Computed values

Crystal, Space group, Case, Functional, Remark, Result, experimental value
rock salt potassium bromide, "Fm-3m, cubic", -, DFT (r2SCAN), -, bulk modulus B0 16 GPa, "bulk modulus 14.8 GPa (NaCl structure, 298 K, adiabatic)"
211 MAX phase AlCNb2, -, -, revPBE, -, bulk modulus B0 169 GPa, "bulk modulus 165 GPa (polycrystal, ultrasonic speeds of sound)"
bowieite (dirhodium trisulfide), -, -, revPBE+D3, -, atomic volume 15.2 Å³/atom, volume 15.54 Å³/atom (diffraction)
dicadmium stannate, "Pbam, orthorhombic", -, hybrid DFT (HSE06), -, formation enthalpy -1.35 eV atom⁻¹, -
CsO6ScSe2, "Pnma, orthorhombic", r²SCAN-relaxed geometry, DD-r2SCANH with spin-orbit coupling, -, computed band-gap energy 7.45 eV, "optical gap 5.2 eV (298 K, UV-vis diffuse reflectance)"
terbium tetraboride, "P4/mbm, tetragonal", -, optB88-vdW, -, atomic volume 10.2 Å³/atom, volume 10.22 Å³/atom (diffraction)
CsTmZnTe3, Cmcm, -, hybrid DFT (HSE06), -, atomic volume 36.5 Å³/atom, "volume 34.86 Å³/atom (153 K, diffraction)"
L21 InMnNi2, -, -, vdW-DF-cx, -, net magnetization 1.05 μ_B/atom, "saturation moment per atom 1.11 μB (L21, spontaneous magnetisation at 4.2 or 5 K)"
O6RbTe2Y, "Pnma, orthorhombic", -, r2SCAN0, -, lattice constant a 13.804 Å; b-axis lattice constant 6.025 Å; lattice parameter c 8.643 Å, "a = 13.728, b = 6.041, c = 8.632 Å (298 K, diffraction, on the paper's own axes)"
As2Mn2Sr, "P-3m1, trigonal", -, revTPSS, -, spin moment of manganese 3.66 μ_B, "ordered moment 3.6 μB (trigonal CaAl2Si2-type, for Mn, neutron diffraction)"
Al4B14Ba6O33, "P-1, triclinic", r²SCAN-relaxed geometry, "G₀W₀@r2SCAN, plus r2SCAN's shift by spin-orbit coupling", -, computed band-gap energy 7.58 eV, -
hexagonal gallium monosulfide, -, geometry optimized at the r²SCAN+rVV10 level, HISS, -, computed direct gap Eg^dir 3.26 eV, smallest direct gap 2.92 eV (modulated reflectance at room temperature)
Ni2Si, Pnma, -, rev-vdW-DF2, -, formation enthalpy -0.54 eV atom⁻¹, "formation enthalpy -33.6 kcal/mol (δ, orthorhombic)"
molybdenum(III) sulfide, "P21/m, monoclinic", -, r2SCAN+rVV10, -, cohesive energy 5.09 eV atom⁻¹, -
hcp Mg, P63/mmc, -, RPBE, -, lattice constant a 3.230 Å; lattice parameter c 5.247 Å, "a = 3.209, c = 5.21 Å (298 K)"
ZnWO4, P2/c, -, BEEF-vdW, -, shear modulus (isotropic average) 35.9 GPa; isotropic modulus of elasticity E 97.7 GPa; effective isotropic Poisson ratio 0.360; single-crystal elastic constant C11 197 GPa; single-crystal elastic constant C12 68.5 GPa; single-crystal elastic constant C13 100 GPa, -
rock salt caesium fluoride, -, r²SCAN-relaxed geometry, "r2SCAN with independent particles and HSE06's gap, at long wavelengths", -, RI 1.52; birefringence δ 0.000, "refractive index 1.478 (at 589.3 nm, immersion method)"
elemental thallium, "P63/mmc, hexagonal", -, DFT (PBEsol), -, vL 1.97 km s⁻¹; transverse acoustic velocity 0.766 km s⁻¹; Debye temp. 82.4 K, "longitudinal speed of sound 1630 m/s (hcp), transverse speed of sound 480 m/s, Debye temperature 78 K (calorimetric, limit T to 0 K)"
Na3As-type trisodium antimonide, -, geometry optimized at the r²SCAN+rVV10 level, DD-r2SCANH with spin-orbit coupling, -, computed band-gap energy 1.33 eV, band gap 1.1 eV (α)
thiospinel iron thiochromite, -, -, MS2, in its own antiferromagnetic order, net magnetization 0.00 μ_B/atom, "saturation moment per atom 0.2686 μB (normal spinel, single crystal, 4.2 K, SQUID magnetometry)"
rock salt muriate of potash, "Fm-3m, cubic", -, BEEF-vdW, -, single-crystal elastic constant C33 38.9 GPa; single-crystal elastic constant C44 6.6 GPa; single-crystal elastic constant C66 6.6 GPa, C44 6.29 GPa (rocksalt)
corundum-type Mg4O9Ta2, "P-3c1, trigonal", -, r2SCANh, without LO-TO splitting, highest phonon wavenumber at q = 0 (without LO–TO splitting) 831 cm⁻¹, "highest zone-centre phonon 823 cm⁻¹ (powder, 84 K, Raman scattering)"
AlRe2, "I4/mmm, tetragonal", -, optB88-vdW, -, atomic volume 14.5 Å³/atom, -
trigonal tellurium, "P3121, trigonal", -, hybrid DFT (HSE06), -, computed band-gap energy 0.89 eV, band gap 0.33 eV (hexagonal)